Computed values

Q: What does SOGGA give for VRe (space group Pm-3m)?
A: The volume is 13 Å³ per atom.

Q: What does MACE-MPA-0 (machine-learned potential) give for Lu2NbVO8 (space group No. 119)?
A: The volume is 14 Å³ per atom.

Q: What does HSE06 give for NpP (space group Fm-3m)?
A: The volume is 23 Å³ per atom.

Task: estimate the MACE-MPA-0 (machine-learned potential) result for Ti5WMn4 (space group No. 123).
Answer: volume 14 Å³ per atom

Q: What does r2SCAN+SOC give for Mo4VN4 (space group No. 87)?
A: The volume is 10 Å³ per atom.

Task: estimate the BEEF-vdW result for ordered Cd0.6Hg0.4Te (space group No. 44).
Answer: volume 38 Å³ per atom

Q: What does PBEsol give for Cr3Pd4 (space group No. 139)?
A: The volume is 13 Å³ per atom.

Q: What does PBEsol give for CuCoP2O7 (space group No. 5)?
A: The volume is 11 Å³ per atom.
Experiment gives CuCoP2O7 (P1) a volume of 10.79 Å³/atom (293 K, diffraction).

Task: estimate the HSE06+D3 result for C6H4BrNO2 (space group P-1) (at 1.5 GPa).
Answer: volume 11 Å³ per atom
In the lab, C6H4BrNO2 (P-1) at ambient pressure shows a volume of 11.70 Å³/atom (100 K, diffraction).

Q: What does r²SCAN give for Cd2Pb3SnS6 (space group No. 156)?
A: The volume is 24 Å³ per atom.

Q: What does PET-MAD-S 1.6 (machine-learned potential) give for ordered AuAlSe0.5S1.5 (space group No. 5)?
A: The volume is 22 Å³ per atom.

Task: estimate the r²SCAN result for ZrPt2 (space group Immm).
Answer: volume 17 Å³ per atom